[r2SCAN+D3(BJ)] In2S2Te in R3m: atomic volume = 25.2 Å³/atom
[DFT-PBEsol] intermetallic YZnAl4 in F-43m: atomic volume = 18.8 Å³/atom
[SevenNet-0+D3(BJ) (machine-learned potential)] ZnSnN2 (zinc tin nitride) in P2_1/c: atomic volume = 14.3 Å³/atom
[SOGGA11] Ti3Cr2 in R-3m: atomic volume = 15.5 Å³/atom
[EAM (force field)] intermetallic CoAu5 in P4/mmm, +0.75% biaxial strain in the (001) plane: atomic volume = 16.0 Å³/atom
[HISS] La2Bi2In2O (lanthanum bismuth indium oxide) in I4/mmm: atomic volume = 29.4 Å³/atom
[DFT-PBEsol] BaSr3Zr4O12 (barium strontium zirconium oxide) in P-42m, -0.5% biaxial strain in the (001) plane: atomic volume = 13.8 Å³/atom
[PET-OMat-S (machine-learned potential)] Sr3Ir7Cu2 in R-3m, at 2.5 GPa: atomic volume = 17.9 Å³/atom
[DFT-r2SCAN] intermetallic Ti3MoAl2 in Cmmm: atomic volume = 16.0 Å³/atom
[DFT-PBEsol] NbAs2 (niobium arsenide) in C2/m, -1.2% biaxial strain in the (001) plane: atomic volume = 17.4 Å³/atom; vs expt.: unstrained NbAs2 (C2/m): volume 18.01 Å³/atom (295 K, diffraction)
[DFT-PBEsol] WNi4 in I4/m: atomic volume = 11.3 Å³/atom; vs expt.: volume 11.67 Å³/atom (diffraction)
[DFT-PBEsol] Rb2CdSnTe4 (rubidium cadmium tin telluride) in I-42m: atomic volume = 35.2 Å³/atom
[PET-OMAD-S (machine-learned potential)] pseudobrookite-type MgTi2O5, -0.8% biaxial strain in the (010) plane: atomic volume = 11.2 Å³/atom; vs expt.: unstrained MgTi2O5 (Cmcm): volume 11.37 Å³/atom (diffraction)
[DFT-PBEsol] ordered ScSi0.25Ge0.75 in Cm: atomic volume = 18.3 Å³/atom
[PET-OMat-S (machine-learned potential)] Co2PtAl4 in R3m, R3m order with 50% unlike pairs: atomic volume = 13.9 Å³/atom
[non-SCC DFTB (tight binding)] keatite (SiO2) in P4_32_12, -0.75% uniaxial strain along [001]: atomic volume = 13.3 Å³/atom; vs expt.: unstrained SiO2 (P43212): volume 13.22 Å³/atom (293 K, diffraction)